First-principles data

Calculations on lanthanum chromium triantimonide (Pbcm) with DFT (LDA) yield a total magnetic moment per atom of 0.43 Bohr magnetons per atom. Experimentally, it has a saturation moment per atom of 0.32 μB (orthorhombic Pbcm, single crystal, 2 K, magnetometry).
Calculations on Cd2HgS3 (Imm2) with MACE-MPA-0+D3(BJ) (machine-learned potential) yield an average volume per atom of 25.6 A^3/atom.
With SevenNet-0 (machine-learned potential), we obtain for O6Pb2SnTi (Pmm2) a lowest zone-center optical phonon frequency (negative if imaginary) of -27.09 cm^-1.
Calculations on S2Se2SnZr (Cm) ((100) plane strained biaxially by -2.4%) with PBE+D3(BJ) yield an electronic DOS in a window of about ±0.2 eV centered on the Fermi energy of 0.159 states/eV per atom, an elastic strain energy of 10.27 meV/atom and a direction-averaged in-plane stress σip (positive for tension) of -2.935 GPa.
With vdW-DF-C09, we obtain for S (Pm-3m) (+0.5% uniaxial strain along [111]) an electronic DOS in a window of about ±0.2 eV centered on the Fermi energy of 0.458 states/eV per atom and a mean Fermi speed of 14.83 10⁵ m/s.
With SevenNet-l3i5 (machine-learned potential), we obtain for CdSe (Fm-3m) a bulk modulus K of 65 GPa. In experiments on CdSe (Fm-3m), the bulk modulus is 74 GPa (6-coordinate, high-pressure phase).
With DFT-PBEsol, we obtain for Y2O3 (R-3c) (+1.5% biaxial strain in the (0001) plane) (remark: doubtful) a hole effective mass (harmonic mean over directions) of 2.425 m0.
With HSE06@PBE, we obtain for Al4SSeTe2 (P3m1) (pressurized to 1 GPa) a theoretical bandgap of 1.41 eV.
With DFT (LDA), we obtain for Ga2N5SbSc2 (I-4m2) (remark: doubtful: it includes the strain energy of another functional's geometry) an E_form of -0.86 eV/atom.
Calculations on GeNi2ZnZr2 (Amm2) (under uniaxial strain of +2% in the [010] direction) with DFT-PBE yield an average volume per atom of 15.6 A^3/atom.
Calculations on rock-salt lanthanum mononitride (Fm-3m) with DFT-PBEsol yield an E_form of -1.62 eV/atom. In the lab, it shows a formation enthalpy of -1.56 eV/atom (NaCl type).
With DFT-PBEsol, we obtain for AlInSb2 (P3m1) an a-axis lattice constant of 4.483 Å, a c-axis lattice parameter of 21.98 Å, a volumetric mass density of 5.017 g/cm³ and a mean nearest-neighbor separation of 2.714 Å.